First-principles data

Compound	Space group	System	Method	Volume [Å³/atom]	measured
AgPd5Se	P4/mmm, #123	-	optB88-vdW	16.9	-
SnGe	P-3m1	at 2 GPa	r²SCAN	28.0	-
bismuth orthotantalate (BiTaO4)	I41/a, #88	-	HISS+SOC	13.1	BiTaO4 (Pnna): volume 13.72 Å³/atom (diffraction)
GaIn5S8	I-4, #82	-	r²SCAN	23.4	-